Simulation summary

At the DFT (PBEsol) level, GdScCu4 (Pmma) shows a calculated E<sub>gap</sub> of 0.0 eV. At the OFR2 level, Ru<sub>2</sub>HgP (Cmcm) shows a calculated E<sub>gap</sub> of 0.0 eV. At the r2SCAN meta-GGA level, Mg<sub>2</sub>Be<sub>4</sub>SeTe<sub>5</sub> (Cm) (at 3 GPa) shows a calculated E<sub>gap</sub> of 2.4 eV. According to rVV10, LaBaS<sub>2</sub>F (P4/nmm) has a calculated E<sub>gap</sub> of 0.6 eV. According to rVV10, C<sub>5</sub>FeS<sub>5</sub> (C2/c) has a calculated E<sub>gap</sub> of 1.7 eV. According to r2SCAN+D4, C<sub>4</sub>H<sub>8</sub>N<sub>2</sub>S<sub>3</sub> (P2<sub>1</sub>) (at 3 GPa) has a calculated E<sub>gap</sub> of 1.5 eV. According to HSE06 hybrid DFT, Pt<sub>5</sub>Ir (C2/m) (at 12 GPa) has a calculated E<sub>gap</sub> of 0.0 eV. According to DFT (PBEsol), Ga<sub>7</sub>N<sub>3</sub>P<sub>3</sub>As (Imm2) has a calculated E<sub>gap</sub> of 0.0 eV. At the rev-vdW-DF2 level, rhombohedral perovskite AlLaO<sub>3</sub> (+2% biaxial strain in the (10-10) plane) shows a calculated E<sub>gap</sub> of 3.9 eV. In the lab, unstrained AlLaO3 (R-3c) shows a band gap of 5.6 eV (single crystal, optical measurement). At the HSE06 hybrid DFT level, Sr3SiO (Pnma) (+1.2% biaxial strain in the (001) plane) shows a calculated E<sub>gap</sub> of 0.9 eV. When unstrained Sr3SiO (Pnma) is measured, the band gap is 0.84 eV (powder, diffuse reflectance). At the HSE06 hybrid DFT level, Hf4GaO8 (F-43m) (-1% biaxial strain in the (001) plane) shows a calculated E<sub>gap</sub> of 0.0 eV. According to PBEsol+DMFT, Ir<sub>2</sub>CrHf (P2/m) has a calculated E<sub>gap</sub> of 0.0 eV.